Calculated properties

crystal & symmetry & system & functional & result & measured \\
\hline
CaSb2 & #63 & - & PET-OMAD-S (machine-learned potential) & heat of formation -0.66 eV/atom & - \\
WNi4 & #166 & - & PET-OMat-S (machine-learned potential) & heat of formation 0.16 eV/atom & - \\
LaZr3 & #187 & - & PBEsol & wavenumber of the lowest-lying optical phonon at the Brillouin zone centre (negative if imaginary) 38.66 cm⁻¹ & - \\
NbIrZn & #187 & - & revTPSS & average volume per atom 15.0 Å3/atom & - \\
LaMgNi2Ga2 & P-3m1 & at 3 GPa & HSE06 & average volume per atom 17.6 Å3/atom & - \\
Ba2PbF6 & #71 & - & optB88-vdW & directional harmonic mean hole mass ⟨1/m_h*⟩⁻¹ 3.073 m₀; G_VRH 24.50 GPa; Hill-averaged Young's modulus 66.26 GPa; Hill-averaged Poisson ratio 0.352; polycrystalline longitudinal sound velocity 4.288 km/s & - \\
W2VMo3Cr2 & I4mm & - & MACE-MPA-0 (machine-learned potential) & average volume per atom 14.6 Å3/atom & - \\
CuZnInSe3 & #8 & - & r2SCAN & heat of formation -0.64 eV/atom & - \\
ZrTiSb & #129 & - & LDA & average volume per atom 19.5 Å3/atom & - \\
Ga2Al3N5 & #160 & under biaxial strain of -1.2% in the (0001) plane & r2SCAN & calculated band gap E_g 3.46 eV & Ga2Al3N5 (alloy, P63mc): band gap 5.0 eV (film, 10 K, band-edge photoluminescence peak) \\
BaTiMnP2O & #47 & in the unit cell of BaTiMnAs2O & HSE06 & net spin moment 0.79 μB per atom & - \\
LiSi2P3 & #44 & - & r2SCAN & calculated smallest direct gap 0.358 eV & - \\
Mg2Cd3S5 & #8 & - & PBEsol & maximum phonon frequency at Γ (simulation cell) 345.9 cm⁻¹ & - \\
In3BN4 & #215 & at p = 9 GPa & GFN1-xTB (tight binding) & average volume per atom 13.1 Å3/atom & - \\
La2ZnGa3Al4 & #115 & - & r2SCAN & heat of formation -0.51 eV/atom & - \\
SrHfPt & #129 & - & r2SCAN & lattice parameter a 4.690 angstrom; c lattice constant 7.406 angstrom; mass density 9.403 g/cm3; average distance from each atom to its closest neighbor 2.922 angstrom & - \\